CoMgO3Pd (space group Cm, #8); r2SCAN+U; computed band-gap energy: 0.53 eV
HfPtSe6Te (space group P1, #1); r2SCAN; computed band-gap energy: 0.48 eV
Ru4Ta3 (space group R-3, #148); r2SCAN; computed band-gap energy: 0.00 eV
Ag2O4SnSr (space group I4/mmm, #139); r2SCAN; computed band-gap energy: 0.00 eV
diboron trioxide (space group Cc, #9); r2SCAN; computed band-gap energy: 9.20 eV [experimental value: B2O3 (amorphous): optical gap 7.2 eV]
CdK4P2Rb2Te (space group R-3m, #166); r2SCAN; computed band-gap energy: 1.22 eV
dilithium oxide (space group P-62m, #189); r2SCAN; computed band-gap energy: 6.19 eV [experimental value: Li2O (Fm-3m): optical gap 6.6 eV (optical absorption)]
In3S5Tl (space group P21/m, #11); HSE06; computed band-gap energy: 2.22 eV
Li8LuScTe13Ti4 (space group P3m1, #156); PBEsol; computed band-gap energy: 0.00 eV
RbCdInBi2 (space group P2/m); r2SCAN+rVV10; computed band-gap energy: 0.00 eV
Ag3SiZr (space group P21/m, #11); r2SCAN; computed band-gap energy: 0.00 eV
AgAsBa (space group P63/mmc, #194); HSE06; computed band-gap energy: 0.69 eV
CoFPZn (space group P21/c, #14); r2SCAN+rVV10; computed band-gap energy: 0.00 eV
Y2CuO4 (space group Cmce); HSE06; computed band-gap energy: 2.87 eV
AuBaInO4 (space group P21/m, #11); r2SCAN; computed band-gap energy: 1.59 eV
I4RbTl (space group Pnna, #52); HSE06; computed band-gap energy: 2.35 eV
Bi3Ni3O11 (space group Pn-3, #201); r2SCAN; computed band-gap energy: 0.05 eV
Al2CrN2Ti3 (space group P63/mmc, #194); r2SCAN; computed band-gap energy: 0.00 eV
As4Mn4Tl3 (space group I4/mmm, #139); r2SCAN; computed band-gap energy: 0.00 eV
AuCrGeTe5 (space group Pm, #6); r2SCAN+rVV10; computed band-gap energy: 0.00 eV
CdMn3S4 (space group P-43m, #215); HSE06; computed band-gap energy: 3.18 eV
H6IrMgNa (space group R-3m, #166); HSE06; computed band-gap energy: 4.67 eV
BiCsO (space group P-3m1, #164); optB86b-vdW; computed band-gap energy: 0.00 eV
CaB2O4 (space group P21); r2SCAN; computed band-gap energy: 7.12 eV
Al4As2Se3 (space group C2); r2SCAN+rVV10; computed band-gap energy: 2.10 eV
Ca2Se4Ti (space group P2/c, #13); r2SCAN; computed band-gap energy: 0.58 eV
CrNaTe2 (space group P63/mmc, #194); HSE06; computed band-gap energy: 0.70 eV
bismuth iron oxide (space group R-3, #148); HSE06; computed band-gap energy: 4.12 eV
O4OsY (space group P21/c, #14); HSE06; computed band-gap energy: 2.13 eV
PaSb (space group R-3m, #166); HSE06; computed band-gap energy: 0.00 eV
CuLuO3 (space group Pna21, #33); r2SCAN+U; computed band-gap energy: 0.44 eV
MgMo2O7 (space group R-3); HSE06; computed band-gap energy: 5.42 eV